First-principles data

Pd6In2B in Fm-3m, no. 225 was studied in r2SCAN, where its elastic tensor component C11 equals 206 GPa, its elastic tensor component C12 equals 140 GPa and its elastic tensor component C44 equals 39.1 GPa.
Experiment gives CuCrO2 (R-3m) a C11 of 242 GPa (experimental value quoted from Aktas et al.) and a C33 of 470 GPa (experimental value quoted from Aktas et al.). CuCrO2 in R-3m was studied in r²SCAN+U, where its elastic tensor component C11 equals 243 GPa, its elastic tensor component C12 equals 81.9 GPa, its elastic tensor component C13 equals 134 GPa, its elastic tensor component C33 equals 495 GPa, its elastic tensor component C44 equals 31.9 GPa and its elastic tensor component C14 equals -3.8 GPa.
Within r²SCAN+U, Nb2MoO6 in C2/m, no. 12 is found to have an elastic tensor component C11 of 425 GPa, an elastic tensor component C12 of 161 GPa, an elastic tensor component C13 of 138 GPa, an elastic tensor component C22 of 390 GPa, an elastic tensor component C23 of 189 GPa and an elastic tensor component C33 of 240 GPa.
RbPt2Se3 in R-3m, no. 166 was studied in r²SCAN+rVV10, where its elastic tensor component C11 equals 85.5 GPa, its elastic tensor component C12 equals 30.7 GPa, its elastic tensor component C13 equals 18.4 GPa, its elastic tensor component C33 equals 33.7 GPa, its elastic tensor component C44 equals 10.7 GPa and its elastic tensor component C14 equals -2.4 GPa.
Within r2SCAN, La3Cu2Ga4 in Cm, no. 8 is found to have an elastic tensor component C46 of -5.8 GPa.
Fe2CoNi8 in C2/m, no. 12 was studied in r2SCAN, where its elastic tensor component C46 equals 5.7 GPa.
Ca2GeO4 in P21/c, no. 14 was studied in r2SCAN, where its elastic tensor component C11 equals 176 GPa, its elastic tensor component C12 equals 47.8 GPa, its elastic tensor component C13 equals 65.8 GPa, its elastic tensor component C22 equals 213 GPa, its elastic tensor component C23 equals 69.6 GPa and its elastic tensor component C33 equals 169 GPa.
Within r2SCAN, kappa-phase Hf9Mo4As is found to have an elastic tensor component C11 of 208 GPa, an elastic tensor component C12 of 99.2 GPa, an elastic tensor component C13 of 109 GPa, an elastic tensor component C33 of 260 GPa and an elastic tensor component C44 of 73.4 GPa.
KHoBeF6 in P21/m, no. 11 was studied in r2SCAN, where its elastic tensor component C46 equals -3.9 GPa.
Within r2SCAN, Ru3Rh5 in Pmm2, no. 25 is found to have an elastic tensor component C44 of 102 GPa, an elastic tensor component C55 of 146 GPa and an elastic tensor component C66 of 95.8 GPa.
Y3Ag3Al8 in Immm, no. 71 was studied in r2SCAN, where its elastic tensor component C44 equals 71.2 GPa, its elastic tensor component C55 equals 58.8 GPa and its elastic tensor component C66 equals 69.4 GPa.
Within r2SCAN, Cu2InAlSe2S2 in P1, no. 1 is found to have an elastic tensor component C45 of 0.0 GPa, an elastic tensor component C46 of -0.6 GPa and an elastic tensor component C56 of 0.8 GPa.
Ni3Rh3Ir2 in C2/m, no. 12 was studied in r2SCAN, where its elastic tensor component C46 equals 4.6 GPa.
NH4Ge3O4(BO4) in P-1 was studied in r2SCAN, where its elastic tensor component C44 equals 17.5 GPa, its elastic tensor component C55 equals 30.7 GPa, its elastic tensor component C66 equals 21.8 GPa, its elastic tensor component C14 equals 14.8 GPa, its elastic tensor component C15 equals 4.8 GPa and its elastic tensor component C16 equals 6.3 GPa.
TiV3O8 in Cc, no. 9 was studied in r²SCAN+U, where its elastic tensor component C11 equals 278 GPa, its elastic tensor component C12 equals 112 GPa, its elastic tensor component C13 equals 132 GPa, its elastic tensor component C22 equals 246 GPa, its elastic tensor component C23 equals 120 GPa and its elastic tensor component C33 equals 288 GPa.
Sc3MgPt4 in P4/mmm, no. 123 was studied in r2SCAN, where its elastic tensor component C11 equals 214 GPa, its elastic tensor component C12 equals 90.9 GPa, its elastic tensor component C13 equals 129 GPa, its elastic tensor component C33 equals 170 GPa, its elastic tensor component C44 equals 59.8 GPa and its elastic tensor component C66 equals 23.9 GPa.
Within r²SCAN+rVV10, C6H6BrClKNO3S in P21/c, no. 14 is found to have an elastic tensor component C46 of -1.0 GPa.
Within r2SCAN, B27-TiB is found to have an elastic tensor component C11 of 441 GPa, an elastic tensor component C12 of 88.6 GPa, an elastic tensor component C13 of 112 GPa, an elastic tensor component C22 of 546 GPa, an elastic tensor component C23 of 58.9 GPa and an elastic tensor component C33 of 439 GPa.
Within r²SCAN+rVV10, C5H5N6NaO in P21/c, no. 14 is found to have an elastic tensor component C11 of 63.1 GPa, an elastic tensor component C12 of 13.5 GPa, an elastic tensor component C13 of 7.4 GPa, an elastic tensor component C22 of 65.8 GPa, an elastic tensor component C23 of 6.3 GPa and an elastic tensor component C33 of 24.1 GPa.
CoSb2O3Br2 in P-1 was studied in r²SCAN+U+rVV10, where its elastic tensor component C11 equals 87.3 GPa, its elastic tensor component C12 equals 32.3 GPa, its elastic tensor component C13 equals 19.7 GPa, its elastic tensor component C22 equals 58.6 GPa, its elastic tensor component C23 equals 12.4 GPa and its elastic tensor component C33 equals 28.2 GPa.
Pd4Pt2B in Fddd was studied in r2SCAN, where its elastic tensor component C44 equals 49.0 GPa, its elastic tensor component C55 equals 24.4 GPa and its elastic tensor component C66 equals 50.7 GPa.
Within r2SCAN, BaMn2Sn2 in I4/mmm, no. 139 is found to have an elastic tensor component C11 of 101 GPa, an elastic tensor component C12 of 14.5 GPa, an elastic tensor component C13 of 30.4 GPa, an elastic tensor component C33 of 84.7 GPa, an elastic tensor component C44 of 29.3 GPa and an elastic tensor component C66 of 26.4 GPa.
Within r2SCAN, Sr5Zn2Sn in I4/mcm, no. 140 is found to have an elastic tensor component C11 of 39.8 GPa, an elastic tensor component C12 of 16.5 GPa, an elastic tensor component C13 of 21.3 GPa, an elastic tensor component C33 of 31.5 GPa, an elastic tensor component C44 of 19.9 GPa and an elastic tensor component C66 of 12.2 GPa.
C7H17Br2MnNO4 in P21, no. 4 was studied in r²SCAN+rVV10, where its elastic tensor component C46 equals 1.9 GPa.
Within r2SCAN, NbAsTe in Immm, no. 71 is found to have an elastic tensor component C11 of 136 GPa, an elastic tensor component C12 of 48.4 GPa, an elastic tensor component C13 of 82.9 GPa, an elastic tensor component C22 of 160 GPa, an elastic tensor component C23 of 61.9 GPa and an elastic tensor component C33 of 195 GPa.
Cu2CdSiSe4 in Pmn21 was studied in r2SCAN, where its elastic tensor component C11 equals 103 GPa, its elastic tensor component C12 equals 52.3 GPa, its elastic tensor component C13 equals 43.5 GPa, its elastic tensor component C22 equals 97.6 GPa, its elastic tensor component C23 equals 40.3 GPa and its elastic tensor component C33 equals 125 GPa.
YTi(PO4)2 in C2, no. 5 was studied in r²SCAN+U, where its elastic tensor component C44 equals 89.3 GPa, its elastic tensor component C55 equals 66.8 GPa, its elastic tensor component C66 equals 36.8 GPa, its elastic tensor component C15 equals -12.9 GPa, its elastic tensor component C25 equals -13.5 GPa and its elastic tensor component C35 equals 3.7 GPa.
MnAl5 in P-62m was studied in r2SCAN, where its elastic tensor component C11 equals 167 GPa, its elastic tensor component C12 equals 49.3 GPa, its elastic tensor component C13 equals 23.2 GPa, its elastic tensor component C33 equals 181 GPa and its elastic tensor component C44 equals 48.1 GPa.
Within r2SCAN, Y4AlS3 in Cmmm, no. 65 is found to have an elastic tensor component C11 of 148 GPa, an elastic tensor component C12 of 22.7 GPa, an elastic tensor component C13 of 79.0 GPa, an elastic tensor component C22 of 175 GPa, an elastic tensor component C23 of 23.3 GPa and an elastic tensor component C33 of 138 GPa.
Within r²SCAN+rVV10, SnSeS in Pmn21, no. 31 is found to have an elastic tensor component C11 of 121 GPa, an elastic tensor component C12 of 32.3 GPa, an elastic tensor component C13 of 10.9 GPa, an elastic tensor component C22 of 122 GPa, an elastic tensor component C23 of 11.2 GPa and an elastic tensor component C33 of 26.9 GPa.
V2RhIr in Amm2 was studied in r2SCAN, where its elastic tensor component C44 equals 114 GPa, its elastic tensor component C55 equals 160 GPa and its elastic tensor component C66 equals 77.2 GPa.
Within r2SCAN, LaSc4 in I4/m, no. 87 is found to have an elastic tensor component C11 of 68.4 GPa, an elastic tensor component C12 of 30.0 GPa, an elastic tensor component C13 of 35.8 GPa, an elastic tensor component C33 of 65.6 GPa, an elastic tensor component C44 of 38.9 GPa and an elastic tensor component C66 of 25.8 GPa.